{"formula": "AgAuSe", "sg": "Fddd", "xc": "PBE+D3(BJ)", "atomic volume [Å³/atom]": 22.4}
{"formula": "Hf3TiSSe7", "case": "sheet, +1% biaxial strain in its plane", "xc": "DFT-LDA", "electron affinity (EA) [eV]": 5.54}
{"formula": "CuPt-ordered InAs0.5Sb0.5", "case": "(10-10)-plane biaxial strain: +1%", "xc": "LDA+SOC", "remark": "doubtful: so small a gap may close between the k-points", "calculated bandgap [eV]": 0.02, "expt.": "InAs0.5Sb0.5 (alloy, zinc blende, F-43m): band gap 0.11 eV (film, 5 K, magneto-infrared transmission)"}
{"formula": "In2AlP3", "sg": "P3m1", "case": "uniaxial strain ε = +0.8% along [0001]", "xc": "DFT (PBE)", "electron band mass [m0]": 0.09}
{"formula": "R8 germanium", "xc": "GFN1-xTB (tight binding)", "near-Fermi-level density of states (DOS, window half-width ≈ 0.2 eV) [states/eV per atom]": 0.094, "ΔE (vs. P63/mmc phase) [meV/atom]": 151.2}
{"formula": "PbCdSe2", "sg": "R-3m", "xc": "hybrid DFT (HSE06)", "calculated bandgap [eV]": 0.86}
{"formula": "GeBi4Te7", "sg": "P-3m1", "case": "at 4 GPa", "xc": "rev-vdW-DF2", "volumetric change [%]": -8.171}
{"formula": "Pb3ZnSeTe3", "sg": "R3m", "xc": "DFT (PBEsol)", "calculated bandgap [eV]": 0.57}
{"formula": "HfMoN2", "sg": "P-6m2", "xc": "PET-OMat-S (machine-learned potential)", "lowest optical phonon frequency at Γ (imaginary shown as negative) [cm^-1]": 155.2}
{"formula": "tetragonal rutile vanadium dioxide", "case": "uniaxial strain ε = +2% along [100]", "xc": "DFT (PBEsol)", "atomic volume [Å³/atom]": 9.7, "expt.": "unstrained VO2 (P42/mnm): volume 9.77 Å³/atom (diffraction)"}
{"formula": "Ir6TaGeSi", "sg": "P-6", "xc": "DFT (r2SCAN)", "near-Fermi-level density of states (DOS, window half-width ≈ 0.2 eV) [states/eV per atom]": 0.634}
{"formula": "SnPt2S2Te3Se", "case": "nanosheet, +1.2% uniaxial strain along the shortest lattice vector", "xc": "r2SCAN+rVV10", "remark": "doubtful", "hole effective mass (harmonic mean over directions) [m0]": 0.850}